Measurements on TaO2 (I41/a) find a volume of 11.31 Å³/atom (diffraction). PBE predicts that rutile TaO2 (P42/mnm) has a volume of 12 Å³ per atom.

Experiment gives W0.5Mo0.5S2 (alloy, P63/mmc) at ambient pressure a band gap of 1.4 eV (photoluminescence at ambient conditions). HSE06 gives hexagonal ordered W0.5Mo0.5S2 (P-6m2, No. 187) (at a pressure of 1.5 GPa) a theoretical band gap of 1.2 eV.

PBE gives orthorhombic Ti3PbGe4 (Amm2, No. 38) (at the lattice parameters of PbSi3Ge4) a magnetic moment of 0.1 μB per atom.

PBEsol predicts that monoclinic HgCdMg3SSe4 (Pm, No. 6) (+2.4% (001) biaxial strain, out-of-plane dimension fixed) has a mean distance to the nearest neighbour of 2.586 Å, a shortest distance from Cd to its first shell of neighbours of 2.622 Å and a longest distance from Cd to its first shell of neighbours of 2.672 Å.

PBEsol predicts that trigonal PbHgSe2 (P3m1, No. 156) has a hole mass (harmonic mean over directions) of 0.509 m_e.

As measured, Ta2O5 (Amm2) has a band gap of 4.0 eV (powder, diffuse reflectance). HSE06@PBE predicts that orthorhombic Ta2O5 (Pmmn, No. 59) has a theoretical smallest direct gap of 4.823 eV.

rigid-ion Morse (force field) predicts that Mg2TiO4 (P4122) (-3% biaxial strain in the (001) plane) has a volume of 11 Å³ per atom.

Measurements on GaSb (F-43m) find a highest zone-centre phonon of 226 cm⁻¹ (by Raman scattering, on a bulk sample). PET-OMat-S+D3(BJ) (machine-learned potential) gives cubic GaSb (remark: without LO-TO splitting) a highest zone-center phonon of 222 cm⁻¹.

PBEsol gives alpha-GeTe (R3m) (-2% biaxial strain in the (0001) plane) a lowest optical phonon at the zone centre (negative if imaginary) of 94.82 cm⁻¹.

PBE gives tetragonal WMgSr2O6 (I4/m, No. 87) (remark: doubtful: it includes the strain energy of another functional's geometry) a formation energy of -2.7 eV per atom.

LDA predicts that layered perovskite TiLaKO4 (+1.6% (001) biaxial strain, out-of-plane dimension fixed) (remark: doubtful) has a hole mass (harmonic mean over directions) of 5.694 m_e.

PBEsol predicts that orthorhombic Nb5Ti5Ge6 (Amm2, No. 38) has a density of states within about 0.4 eV of the Fermi level of 0.729 states/eV per atom.